With HSE06, we obtain for CdNiO2 (P3m1) a largest single-site spin moment (m_max) of 1.625 μ_B. With PBEsol, we obtain for cubic CsMoF3 (#221) (remark: doubtful) a largest single-site spin moment (m_max) of 2.332 μ_B. With r2SCAN, we obtain for tetragonal SrFe5O8 (#83) a largest single-site spin moment (m_max) of 3.890 μ_B. Calculations on corundum vanadium sesquioxide (#167) ((0001) in-plane biaxial strain of +1.5%, no out-of-plane cell relaxation) with LDA yield a largest single-site spin moment (m_max) of 0.946 μ_B. When unstrained V2O3 (R-3c) is measured, the ordered moment is 1.2 μB (for V). Calculations on tetragonal Ca2ScFe3O8 (#123) with r2SCAN yield a largest single-site spin moment (m_max) of 3.910 μ_B. Calculations on tetragonal Sr2HfMnO6 (#123) (under biaxial strain of +1.2% in the (001) plane) with RPBE (remark: not the ground state) yield a largest single-site spin moment (m_max) of 2.776 μ_B. Calculations on cubic Ni6MnSe8 (#225) with PBE (remark: doubtful) yield a largest single-site spin moment (m_max) of 2.799 μ_B. Calculations on K2NiO2 (I4/mmm) with TASK yield a largest single-site spin moment (m_max) of 1.431 μ_B. Calculations on orthorhombic LiFeAsO4 (lithium iron arsenate) (#62) (in the unit cell of LiFePO4) with PBEsol yield a largest single-site spin moment (m_max) of 3.567 μ_B. With LDA, we obtain for monoclinic Sc2SbFeO6 (#8) a largest single-site spin moment (m_max) of 3.762 μ_B. Calculations on rhombohedral Ca2LaRuO6 (#148) with AM05 yield a largest single-site spin moment (m_max) of 1.872 μ_B. Calculations on tetragonal MgFe2O4 (magnesium ferrite) (#141) with SCAN yield a largest single-site spin moment (m_max) of 4.112 μ_B. Experimentally, MgFe2O4 (spinel, Fd-3m) has an ordered moment of 2.48 μB (for Fe, Fe3+ on octahedral B site, 14 mol% Mg on A sites, neutron diffraction). With PBE+U, we obtain for trigonal TlFeSe2O8 (#150) a largest single-site spin moment (m_max) of 4.340 μ_B. With HSE06, we obtain for orthorhombic chromium vanadate (under uniaxial strain of -1.5% in the [001] direction) a largest single-site spin moment (m_max) of 2.852 μ_B. Measurements on unstrained CrVO4 (Cmcm) find an ordered moment of 2.1 μB (for Cr, 4.2 K). With PBEsol, we obtain for tetragonal La2CoCuSb4 (#115) (under biaxial strain of +1.5% in the (001) plane) (remark: doubtful) a largest single-site spin moment (m_max) of 0.525 μ_B. Calculations on monoclinic LiFeS2O8 (#12) with PBE yield a largest single-site spin moment (m_max) of 3.956 μ_B. When LiFeS2O8 (P21/c) is measured, the ordered moment is 4.33 μB (for Fe, 1.85 K, neutron powder diffraction). With PBEsol, we obtain for tetragonal MnHg2S3 (#119) (under biaxial strain of +1.5% in the (100) plane) a largest single-site spin moment (m_max) of 3.818 μ_B, an energy difference ΔE with respect to the unstrained lattice of 2.664 meV/atom and an average in-plane stress (tensile positive) of 1.236 GPa. Calculations on Ni (nickel) (ferromagnetic (001) sheets with alternating magnetization) with optB88-vdW yield a largest single-site spin moment (m_max) of 0.000 μ_B. Measurements on Ni (Fm-3m) find an ordered moment of 0.62 μB (for Ni, neutron scattering). With PBEsol, we obtain for rhombohedral SbFeSe3 (#161) a largest single-site spin moment (m_max) of 2.672 μ_B. With HSE06, we obtain for tetragonal NbCrN2 (#123) (uniaxial [100] strain of +3%, laterally clamped) a largest single-site spin moment (m_max) of 3.075 μ_B. With SCAN, we obtain for trigonal CdMnTe2 (#156) (external pressure of 1.5 GPa) a largest single-site spin moment (m_max) of 4.393 μ_B. With HSE06, we obtain for V4AlS8 (F-43m) a largest single-site spin moment (m_max) of 1.432 μ_B. Calculations on Cr4O5 (Cmcm) with PBEsol yield a largest single-site spin moment (m_max) of 3.632 μ_B. With PBEsol, we obtain for trigonal Cd3MnAs2I2 (#156) (under uniaxial strain of -1% in the [1-100] direction) a largest single-site spin moment (m_max) of 4.202 μ_B, an energy difference ΔE with respect to the unstrained lattice of 0.395 meV/atom and a uniaxial stress (tension positive) of -0.362 GPa.